BiGaRu3Y [P-6m2, hexagonal]
functional: SevenNet-l3i5 (machine-learned potential)
elastic stiffness constant C44: 42.80 GPa

CaY2Se4 [Fd-3m, cubic]
functional: DFT (PBEsol)
elastic stiffness constant C44: 18.03 GPa
ν (Hill average): 0.415

In5P3As2 [I-4m2, tetragonal]
functional: GFN1-xTB (tight binding)
elastic stiffness constant C44: 23.83 GPa
ν (Hill average): 0.356
Vickers hardness HV from an empirical formula: 2.956 GPa
polycrystalline longitudinal elastic wave velocity vl: 4.188 km/s
transverse elastic wave velocity in the polycrystal: 1.979 km/s
θD from the mean sound velocity: 220.6 K

Hf4Ti2SiGeO16 [P-4m2]
functional: MACE-MPA-0+D3(BJ) (machine-learned potential)
elastic stiffness constant C44: 44.41 GPa
ν (Hill average): 0.357
polycrystalline longitudinal elastic wave velocity vl: 6.636 km/s
transverse elastic wave velocity in the polycrystal: 3.128 km/s
θD from the mean sound velocity: 460.8 K

SnZr5N8 [R-3m]
functional: MACE-MPA-0 (machine-learned potential)
elastic stiffness constant C44: 41.73 GPa
ν (Hill average): 0.339
polycrystalline longitudinal elastic wave velocity vl: 6.215 km/s
transverse elastic wave velocity in the polycrystal: 3.071 km/s
θD from the mean sound velocity: 427.8 K

HgMgSeTe [P3m1, trigonal]
functional: MACE-MPA-0 (machine-learned potential)
elastic stiffness constant C44: 13.57 GPa
ν (Hill average): 0.327
polycrystalline longitudinal elastic wave velocity vl: 3.232 km/s
transverse elastic wave velocity in the polycrystal: 1.641 km/s
θD from the mean sound velocity: 171.2 K

AlGa5P2As4 [R3, rhombohedral]
functional: GFN1-xTB (tight binding)
elastic stiffness constant C44: 25.71 GPa

FeZnC2O6 [R-3, rhombohedral]
functional: PET-OMat-S (machine-learned potential)
elastic stiffness constant C44: 36.41 GPa

BaSnO2Te [P4/mmm]
functional: MACE-MPA-0 (machine-learned potential)
elastic stiffness constant C44: 6.46 GPa
ν (Hill average): 0.332

TaAlN2 [P-6]
functional: PET-OMat-S (machine-learned potential)
elastic stiffness constant C44: 0.60 GPa

BiYNaI [P4/mmm, tetragonal]
functional: MACE-MPA-0 (machine-learned potential)
elastic stiffness constant C44: 11.97 GPa
ν (Hill average): 0.286
polycrystalline longitudinal elastic wave velocity vl: 3.247 km/s
transverse elastic wave velocity in the polycrystal: 1.776 km/s
θD from the mean sound velocity: 184.0 K

Hf3Si3N8 [R-3m, rhombohedral]
functional: PET-MAD-S 1.6 (machine-learned potential)
elastic stiffness constant C44: 143.7 GPa
ν (Hill average): 0.241
polycrystalline longitudinal elastic wave velocity vl: 7.591 km/s
transverse elastic wave velocity in the polycrystal: 4.437 km/s
θD from the mean sound velocity: 664.0 K

Ca3NP [Pm-3m]
functional: DFT (PBEsol)
elastic stiffness constant C44: 49.41 GPa
ν (Hill average): 0.173
polycrystalline longitudinal elastic wave velocity vl: 7.305 km/s
transverse elastic wave velocity in the polycrystal: 4.592 km/s
θD from the mean sound velocity: 551.1 K

NiIrSi [P6_3/mmc, hexagonal]
functional: PET-OMat-S (machine-learned potential)
elastic stiffness constant C44: 100.1 GPa

Cd4MgS5 [I-4m2, tetragonal]
functional: PET-OMat-S (machine-learned potential)
elastic stiffness constant C44: 26.46 GPa

wurtzite InAs [P6_3mc, hexagonal]
functional: DFT (PBEsol)
remark: doubtful
elastic stiffness constant C44: 20.86 GPa
ν (Hill average): 0.305
Vickers hardness HV from an empirical formula: 3.747 GPa
polycrystalline longitudinal elastic wave velocity vl: 3.983 km/s
transverse elastic wave velocity in the polycrystal: 2.109 km/s
θD from the mean sound velocity: 230.4 K
experiment: InAs (F-43m): Poisson's ratio 0.3, longitudinal speed of sound 4.35 km/s, transverse speed of sound 2.35 km/s; InAs (sphalerite, F-43m): microindentation hardness 330 kgf/mm², Debye temperature 249 K (0 K)

In3AlN4 [R3m], on the lattice of In3GaN4
functional: CHGNet 0.3.0 (machine-learned potential)
elastic stiffness constant C44: 18.67 GPa
ν (Hill average): 0.393
polycrystalline longitudinal elastic wave velocity vl: 5.047 km/s
transverse elastic wave velocity in the polycrystal: 2.122 km/s
θD from the mean sound velocity: 289.7 K

NbTaSi2 [P4/mmm], on the lattice of HfTaSi2
functional: PET-OMat-S (machine-learned potential)
elastic stiffness constant C44: 22.08 GPa
ν (Hill average): 0.352
polycrystalline longitudinal elastic wave velocity vl: 4.986 km/s
transverse elastic wave velocity in the polycrystal: 2.381 km/s
θD from the mean sound velocity: 304.1 K

HfTiCN [P4/mmm]
functional: PET-OMAD-S (machine-learned potential)
elastic stiffness constant C44: 141.9 GPa
ν (Hill average): 0.218
polycrystalline longitudinal elastic wave velocity vl: 7.076 km/s
transverse elastic wave velocity in the polycrystal: 4.250 km/s
θD from the mean sound velocity: 634.4 K
experiment: HfTiCN (alloy, Fm-3m): Poisson's ratio 0.21 (sound velocity)

Cu [Fm-3m, cubic]
functional: DFT (PBE)
elastic stiffness constant C44: 77.16 GPa
ν (Hill average): 0.340
polycrystalline longitudinal elastic wave velocity vl: 4.842 km/s
transverse elastic wave velocity in the polycrystal: 2.382 km/s
θD from the mean sound velocity: 347.3 K
experiment: C44 75.4 GPa (single crystal, 298 K, adiabatic), Poisson's ratio 0.326, longitudinal speed of sound 5010 m/s (298 K, rolled), transverse speed of sound 2.27 km/s (approximate), Debye temperature 342 K (fcc, 0 K, calorimetric)

Ge3C [P-6m2, hexagonal]
functional: MACE-MPA-0 (machine-learned potential)
elastic stiffness constant C44: 25.86 GPa

W4ZrC5 [P-6m2, hexagonal]
functional: MACE-MPA-0 (machine-learned potential)
elastic stiffness constant C44: 143.5 GPa

In3Pt2Mg [R3m, rhombohedral]
functional: PET-OMat-S (machine-learned potential)
elastic stiffness constant C44: 19.16 GPa
ν (Hill average): 0.390
polycrystalline longitudinal elastic wave velocity vl: 3.420 km/s
transverse elastic wave velocity in the polycrystal: 1.453 km/s
θD from the mean sound velocity: 174.1 K

Fe5CuSe6 [P-3m1, trigonal]
functional: SevenNet-l3i5 (machine-learned potential)
elastic stiffness constant C44: 10.90 GPa

FePt2Co [I-4m2, tetragonal]
functional: EAM (force field)
elastic stiffness constant C44: 92.00 GPa
ν (Hill average): 0.384
polycrystalline longitudinal elastic wave velocity vl: 4.338 km/s
transverse elastic wave velocity in the polycrystal: 1.883 km/s
θD from the mean sound velocity: 270.5 K

TaScSr2O6 [P4/mmm, tetragonal]
functional: PET-OMAD-S (machine-learned potential)
elastic stiffness constant C44: 62.01 GPa

TlKBr2 [P-3m1, trigonal]
functional: SevenNet-l3i5 (machine-learned potential)
elastic stiffness constant C44: 8.38 GPa

Pt7Co6Fe [P4/mmm, tetragonal]
functional: MACE-MPA-0 (machine-learned potential)
elastic stiffness constant C44: 133.4 GPa
ν (Hill average): 0.298
polycrystalline longitudinal elastic wave velocity vl: 4.940 km/s
transverse elastic wave velocity in the polycrystal: 2.648 km/s
θD from the mean sound velocity: 368.7 K

HgCdI4 [P-4m2, tetragonal]
functional: PET-OMat-S+D3(BJ) (machine-learned potential)
elastic stiffness constant C44: 7.42 GPa

SrFe2PbO6 [P4/mmm]
functional: MACE-MPA-0 (machine-learned potential)
elastic stiffness constant C44: 88.49 GPa
ν (Hill average): 0.302
polycrystalline longitudinal elastic wave velocity vl: 6.232 km/s
transverse elastic wave velocity in the polycrystal: 3.318 km/s
θD from the mean sound velocity: 478.6 K

ScLa3O6 [R3, rhombohedral]
functional: SevenNet-l3i5 (machine-learned potential)
elastic stiffness constant C44: 42.78 GPa
ν (Hill average): 0.322
polycrystalline longitudinal elastic wave velocity vl: 5.404 km/s
transverse elastic wave velocity in the polycrystal: 2.768 km/s
θD from the mean sound velocity: 366.4 K

PdCoFe2 [P-6m2, hexagonal]
functional: EAM (force field)
elastic stiffness constant C44: 40.24 GPa
ν (Hill average): 0.370
polycrystalline longitudinal elastic wave velocity vl: 4.786 km/s
transverse elastic wave velocity in the polycrystal: 2.171 km/s
θD from the mean sound velocity: 315.3 K